DFT results

Compound  Symmetry  System  Theory  Result  experiment
rhombohedral TaBiBa₂O₆  -  -  HISS  theoretical widest gap near the Fermi level 4.145 eV; theoretical gap between filled and empty levels 4.145 eV  TaBiBa2O6 (R-3): band gap = 3.2 eV (film, 40 nm, optical absorption)
Ag₂MgGeS₄  Pmn2₁  silicon substitutional on germanium (SiGe), 1 in 4  LDA  theoretical widest gap near the Fermi level 1.054 eV; theoretical gap between filled and empty levels 1.054 eV  -
ZnHgCd₂Te₄  R3m  bismuth substitutional on tellurium (BiTe) (next to 1 Cd and 3 Hg), 1 in 16  HSE06  theoretical widest gap near the Fermi level 0.490 eV; theoretical gap between filled and empty levels 0.000 eV  -
SnTiS₄  P222₁  antimony substitutional on tin (SbSn), 1 in 4  HSE06  theoretical widest gap near the Fermi level 1.235 eV; theoretical gap between filled and empty levels 0.000 eV  -
Pm₂O₃ (promethium oxide)  P-3m1  neutral oxygen vacancy defect (VO) (4-fold site), 30-atom cell  optB88-vdW  theoretical widest gap near the Fermi level 2.788 eV; theoretical gap between filled and empty levels 0.787 eV  -
HPbSeBr  C2/m  -  mBEEF  theoretical widest gap near the Fermi level 2.075 eV; theoretical gap between filled and empty levels 2.075 eV  -
ZnLiRbO₂  C2/m  gold substitutional on zinc (AuZn), 1 in 6  N12-SX  theoretical widest gap near the Fermi level 1.984 eV; theoretical gap between filled and empty levels 1.605 eV; net spin moment of the cell 1 μB; largest spin moment on one atom 0.345 μB  -
RhKRb₂Cl₆  P-3m1  neutral chlorine vacancy defect (VCl), 30-atom cell  DSH  theoretical widest gap near the Fermi level 5.537 eV; theoretical gap between filled and empty levels 5.537 eV; net spin moment of the cell 1 μB; largest spin moment on one atom 0.816 μB  -
AgInTe2  I-42d  S substituting for Te, 1 in 16  RS-DDH  theoretical widest gap near the Fermi level 0.799 eV; theoretical gap between filled and empty levels 0.799 eV  undoped AgInTe2 (chalcopyrite, I-42d): band gap = 0.96 eV
Ga₇Te₁₀  R32  mercury substitutional on gallium (HgGa) (site 1 of 3), 1 in 14  HSE06  theoretical widest gap near the Fermi level 1.624 eV; theoretical gap between filled and empty levels 0.000 eV  -
ScIn2AlN4  P2/m  neutral Sc-on-In antisite (site 1 of 2), 32-atom cell  rVV10  theoretical widest gap near the Fermi level 1.283 eV; theoretical gap between filled and empty levels 1.283 eV  -
ZrPbK₂Se₄  P2/m  -  HSE06  theoretical widest gap near the Fermi level 1.008 eV; theoretical gap between filled and empty levels 1.008 eV  -
zinc-blende GaN  F-43m  Ni substituting for Ga, 1 in 16  HISS  theoretical widest gap near the Fermi level 2.948 eV; theoretical gap between filled and empty levels 2.948 eV; net spin moment of the cell 3 μB; largest spin moment on one atom 1.941 μB  undoped GaN (zincblende, F-43m): band gap = 3.3 eV (0 K)
YSeF (yttrium fluoroselenide)  Pnma  -  HSEsol  theoretical widest gap near the Fermi level 3.302 eV; theoretical gap between filled and empty levels 3.302 eV  -
Zn₅Mg₃S₈  P3m1  -  DD-r2SCANH  theoretical widest gap near the Fermi level 4.283 eV; theoretical gap between filled and empty levels 4.283 eV  -
ZrRb₂Br₆  I4/m  -  HISS  theoretical widest gap near the Fermi level 4.419 eV; theoretical gap between filled and empty levels 4.419 eV  -